Simulation summary

crystal; symmetry; case; functional; remark; result; measured
Hf_S defect in a free-standing 1T-HfS2 monolayer; -; -; HSE; such values missed their lab check; "charge-state transition level (+1/+2) referenced to the VBM 1.24 eV; charge-state transition level (+1/+2) under the CBM 0.94 eV; (+2/+1) charge transition level relative to the vacuum level -5.81 eV; charge-state transition level (0/+1) referenced to the VBM 1.65 eV; charge-state transition level (0/+1) under the CBM 0.53 eV; (+1/0) charge transition level relative to the vacuum level -5.40 eV"; -
SiF4 + Al(CH3)2Cl → SiClF3 + Al(CH3)2F (gas-phase ligand exchange); -; -; PW6B95-D3(BJ)//ωB97X-D3(BJ); not checked against measurements; enthalpy of the singlet transition state for step 2 of 2 relative to the separated reactants at 298 K 9.9 kJ mol⁻¹; -
gas-phase reaction of a free electron with CF3CF=CH2 to produce the negative ion CF3CCH2⁻ and one F atom; -; parent molecule: 2,3,3,3-tetrafluoropropene; ωB97M-V//ωB97X-D3(BJ); not checked against measurements; thermodynamic threshold (T = 0 K) 3.37 eV; -
zinc-blende Si0.5Ge0.5; -; fluorine interstitial, an ordered alloy, charge +1, atom: Si with 1 F at 1.69 Å and 3 Ge at 2.37 Å, 1.7 Å from the defect; r2SCAN ΔSCF; "such values missed their lab check; metastable, as the same atoms form a lower defect; one k-point can split like atoms by about 0.3 eV; the frozen core may make Si's shifts 10 to 20% too large"; "Si 2p core-electron binding energy shift (ΔCEBE) relative to the pristine lattice 1.36 eV; initial-state Si 2p binding-energy shift with respect to the pristine crystal 1.13 eV; core-hole screening component of the silicon 2p XPS chemical shift vs. the defect-free crystal 0.23 eV"; -
interstitial O in amorphous In-Ga-Zn oxide (In:Ga:Zn = 5:1:3); -; at a site where it rests at charge 0 as a peroxide ion, with O bonded to Zn at 2.03 Å, In at 2.18 Å, In at 2.65 Å, and O bonded to In at 2.10 Å, In at 2.16 Å; HSE; "a learned potential made the glass; not checked against measurements, and a related check on crystals missed; a single hole may be bound too weakly; one site in one model"; effective electron–electron correlation energy U -0.44 eV; -
orthorhombic Hf0.5Zr0.5O2 between W(001) electrodes with 6.0 more O per nm²; -; "O atom (bonded to 2 W at 2.07 to 2.54 Å and 2 Zr at 2.09 to 2.18 Å; 1.7 Å into the orthorhombic Hf0.5Zr0.5O2 from the electrode's outer plane that the polarization points towards) in a stack"; PBEsol ΔSCF on r2SCAN geometries; "atoms' shifts narrowly missed their lab check; one small model of the interface; the stack has a lower, rebuilt form; the shift's zero is unsure by a few tenths of an eV"; "O 1s binding energy minus its mean in orthorhombic Hf0.5Zr0.5O2 at a distance of 3 to 5.5 Å from the metal 0.02 eV; initial-state part of the O 1s shift (relative to the mean line 3 to 5.5 Å from the metal in the orthorhombic Hf0.5Zr0.5O2) 0.57 eV; final-state (screening) part of the O 1s shift (relative to the mean line 3 to 5.5 Å from the metal in the orthorhombic Hf0.5Zr0.5O2) -0.55 eV"; -
CuAu-ordered GaAlAs2; P-4m2; Mo on Ga's site, an ordered alloy; r2SCAN with HSE06 band edges; less sure for a partly filled d or f shell; "charge-state transition level (0/+1) referenced to the VBM 1.07 eV; charge-state transition level (0/+1) under the CBM 0.78 eV; charge-state transition level (−1/0) referenced to the VBM 1.64 eV; charge-state transition level (−1/0) under the CBM 0.21 eV"; -
reaction Ru(MeCp)2(g) + 12 NH3(g) → Ru(s) + 12 HCN(g) + 19 H2(g); -; -; ωB97M(2) with measured sublimation enthalpies; the same calculation in ωB97M-V missed its lab check; reaction enthalpy at 298 K 21.53 eV; -
SiClCH3(a) → CH3(a) + SiCl(a), CoSi(100), Co/Si termination; -; -; harmonic transition-state theory on rev-vdW-DF2; this method missed its lab check on barriers; "log10 k_fwd (s⁻¹) at 200 °C 1.9; log10 k_fwd (s⁻¹) at 300 °C 3.9; log10 k_fwd (s⁻¹) at 400 °C 5.2; log10 of the backward rate constant in site⁻¹ s⁻¹ at 300 °C and unit coverages 6.4"; -
interstitial O in non-crystalline In-Ga oxide of metal ratio In:Ga = 3:1; -; peroxide configuration when the defect charge is 0, one O coordinated to In at 2.12 and 2.24 Å, the other to In at 2.20 and 2.28 Å, Fermi energy at the conduction band edge, relative to ½O2; HISS; "a learned potential made the glass; not checked against measurements, and a related check on crystals missed; a single hole may be bound too weakly; one site in one model"; defect formation energy, q = -1 0.45 eV; -
an O vacancy near the interface of amorphous HfO2 on amorphous In3GaZn2O8; -; 5.5 Å into the amorphous In3GaZn2O8 from interface 2, at a site bonded to 1 Ga + 1 In + 1 Zn, Fermi level at the VBM of amorphous In3GaZn2O8, against O2 molecules; r²SCAN; "one site in one model; a nearby site is lower; a lower state of another sort isn't counted; not converged with the cell's size; a lower structure may be missing; not checked against measurements"; formation energy (q = +2) 0.33 eV; -
CH3CCHC(CH3)O* → CH3CCHCCH3* + O* on Al/Ni-terminated NiAl(110); -; -; optB88-vdW//rev-vdW-DF2; not checked against measurements; surface reaction energy ΔE, each adsorbate in its own cell -0.38 eV; -
amorphous indium gallium zinc oxide with an atomic ratio of In:Ga:Zn = 3:1:2; -; "Zn atom (bonded to 4 O; 3.44 Å from the defect) at an O vacancy holding two H (charge 0; as two H on metals; the missing O was bonded to 1 In, 1 Ga and 2 Zn; nearest metals Zn at 1.9 Å, Ga at 1.9 Å, Zn at 2.2 Å, In at 2.8 Å and Ga at 3.4 Å)"; r²SCAN; "such values missed their lab check; a learned potential made the glass"; "C_Q(⁶⁷Zn) 18.1 MHz; quadrupolar asymmetry 0.64"; -
isolated system of one neutral oxygen atom and one neutral rhenium atom; -; ΔE = E_pair − ΣE_atom, lowest electronic state identified; scalar-relativistic r2SCAN; not checked against measurements; "interaction energy ΔE_int at 0.2 Å 9377.6 eV; interaction energy ΔE_int at 0.25 Å 5750.4 eV; interaction energy ΔE_int at 0.3 Å 3729.2 eV; interaction energy ΔE_int at 0.35 Å 2484.8 eV; interaction energy ΔE_int at 0.4 Å 1709.1 eV; interaction energy ΔE_int at 0.45 Å 1212.7 eV"; -
the gas-phase dissociation TaMe5 → TaMe4 + CH3; -; -; CCSD(T)//ωB97X-D3(BJ); "not checked against measurements; a structure keeps a stray imaginary mode"; dissociation energy at 0 K 2.42 eV; -
acetone adsorbed on bare Cu(111); -; coverage 1.14 per nm², intact; vdW-DF2; the same calculation in r2SCAN+rVV10 missed its lab check; adsorbate binding energy Eb (more negative = stronger binding) -0.35 eV; -
gas-phase dissociative electron attachment e⁻ + GaH2Me → GaH2 + CH3⁻; -; -; r2SCAN-D4//ωB97X-D3(BJ); not checked against measurements; thermodynamic threshold (T = 0 K) 3.11 eV; -
atomic H adsorbate on Si(111) capped with one F per top Si atom; -; coverage of 0.87 nm⁻²; r2SCAN+rVV10; "not checked against measurements; an idealized termination; a bond of the surface opens"; "adsorbate binding energy Eb (more negative = stronger binding) -1.00 eV; ΔE_ads relative to ½ H2(g) 1.33 eV"; -
bare W(110); -; WCl5 adsorbed, 1.13 nm² cell; optB88-vdW//r2SCAN+rVV10; "not checked against measurements; a lower, reacted state exists"; ΔE_ads for the molecularly adsorbed state (negative = stable) -5.49 eV; -
a-TiO2 with a surface OH coverage of 4.1 per nm²; -; "MoCl5 adsorbed on a full inhibitor layer of bis(dimethylamino)dimethylsilane (bound by SiMe2(NMe2)2 + H* → SiC4H12N* + C2H7N; 2.0 per nm²), surface cell area 1.46 nm²"; optB88-vdW//r2SCAN+rVV10; "not checked against measurements; one patch of a glass that a learned potential made; the adsorbed precursor is ionized, so this holds only at about one per cell"; ΔE_ads for the molecularly adsorbed state (negative = stable) -1.03 eV; -
bixbyite In2O3; Ia-3; C on O's site next to interstitial H, charge +1, atom: O with 1 C at 1.50 Å and 2 In at 2.19 to 2.21 Å, 1.5 Å from the defect; r²SCAN; -; "net Bader charge on O in the ground state -1.18 e; change in O Bader charge relative to the perfect crystal 0.11 e"; -
vacuum-separated Hf0.5Zr0.5O2 (101) slab containing 8 cation planes and constructed from the non-centrosymmetric orthorhombic structure (space group Pca2_1); -; P ∥ c, alt. Hf/Zr planes, F⁻ ads. on (+) face, H⁺ ads. on (−) face, 1 each per 37 Å²; r2SCAN+rVV10; not checked against measurements; "ECN of cation layer 1 from the P+ surface 5.1; ECN of cation layer 2 from the P+ surface 6.6; ECN of cation layer 3 from the P+ surface 6.8; ECN of cation layer 4 from the P+ surface 6.7; ECN of cation layer 5 from the P+ surface 6.8; ECN of cation layer 6 from the P+ surface 6.8"; -
LiPd; P-6m2; -; r²SCAN; -; "unit-cell edge length a 2.772 Å; c lattice constant 4.125 Å"; a = 2.767, c = 4.149 Å (diffraction)
hexagonal gallium(III) nitride; -; iron–hydrogen complex (Fe_Ga–H_i), charge 0, spin 2, about Cs symmetry, nucleus: Ga with 4 N at 1.92 to 1.96 Å, 3.4 Å from the atom with the most spin; r2SCAN on HSE06 geometries; -; "⁶⁹Ga quadrupole coupling constant -5.21 MHz; atomic spin population (Voronoi partitioning) 0.011 electrons"; -
a-HfO2 with a surface OH coverage of 6.7 per nm²; -; "reaction O-[C3H9Si]* + HfCp(NMe2)3 → O-Hf(C5H5)(NMe2)2* + [C3H9Si]NMe2 (HfCp(NMe2)3 = (cyclopentadienyl)tris(dimethylamido)hafnium) at a full inhibitor layer of (dimethylamino)trimethylsilane (bound by SiMe3(NMe2) + H* → SiC3H9* + C2H7N; 2.5 per nm²), surface cell area 1.19 nm²"; HSE06-D3(BJ)//r2SCAN+rVV10; "not checked against measurements; one patch of a glass that a learned potential made; other bonds change too; the separated products may be too high"; ΔE_rxn (separated reactants → separated products) -0.19 eV; -
unimolecular decomposition of CF3CH=CHF to CF3CHCF + H in the gas phase; -; parent molecule: (E)-1,3,3,3-tetrafluoropropene; CCSD(T)//ωB97X-D3(BJ); not checked against measurements; dissociation energy at 0 K 4.86 eV; -
gas-phase dissociative electron attachment e⁻ + Ge(CH2tBu)Cl3 → Ge(CH2tBu)Cl2⁻ + Cl; -; -; PBE0-D3(BJ)//ωB97X-D3(BJ); not checked against measurements; thermodynamic threshold (T = 0 K) 1.18 eV; -
amorphous ternary oxide containing indium and zinc in a mole ratio of 1 to 3; -; "O atom (bonded to 4 Zn; to 1 In and 3 Zn without the defect; 3.57 Å from the defect) at an O vacancy holding two H (charge +2; as one H on metal and a hydroxyl; the missing O was bonded to 1 In and 3 Zn; nearest metals Zn at 1.9 Å, Zn at 1.9 Å, In at 2.4 Å, Zn at 2.5 Å and Zn at 3.0 Å)"; r²SCAN; "such values missed their lab check; a learned potential made the glass; the sign means little, as η is near 1"; "¹⁷O quadrupole coupling C_Q (eQV_zz/h) 1.58 MHz; quadrupolar asymmetry 1"; -
2H-molybdenum(IV) sulfide; -; oxygen–hydrogen complex (O_S–H_i), 2H polytype, at the measured lattice, charge +1, C3v symmetry, atom: the defect's O, with 1 H and 3 Mo as neighbours; r²SCAN; -; "single-atom spring constant k_max along the stiffest direction with all other atoms clamped 58.1 eV/Å²; on-site force constant along the intermediate principal axis (all other atoms fixed) 12.6 eV/Å²; smallest eigenvalue of the on-site force-constant matrix with all other atoms held fixed 12.5 eV/Å²"; -
aqueous cleavage of the Si-O bond of SiF3-OSO2OH (a cluster model of SiO2 in sulfuric acid) by F⁻; -; with 3 extra explicit water molecules and 1 M etchant, via an associative route; LC-ωPBE-D3(BJ)/SMD//B3LYP-D4; "this method missed its lab check; in ωB97M-V/SMD it lies below a neighboring minimum, so is no barrier from that side"; G(TS3, 2 H transfers) − ΣG(isolated reactants) at 25 °C -112.0 kJ mol⁻¹; -
CH3CCH(ads) → CH3CC(ads) + H(ads) on Si-terminated Mo5Si3(110); -; -; r2SCAN+rVV10//rev-vdW-DF2; the same calculation in rev-vdW-DF2 missed its lab check; "activation energy from the adsorbed reactant 1.61 eV; ETS − E(gas-phase reactant) -1.26 eV"; -
SiH2(NMe2)2 adsorbed on bare α-Al2O3(0001); -; coverage 0.73 per nm², intact; r2SCAN+rVV10; "partly dissociated, with a bond stretched by over 18%; a bond of the surface opens"; "shortest adsorbate–surface N–Al distance 1.87 Å; shortest adsorbate–surface Si–O distance 1.74 Å; maximum adsorption-induced Si–N bond length change 0.327 Å; maximum adsorption-induced C–N bond length change 0.031 Å; maximum adsorption-induced Si–H bond length change -0.011 Å"; -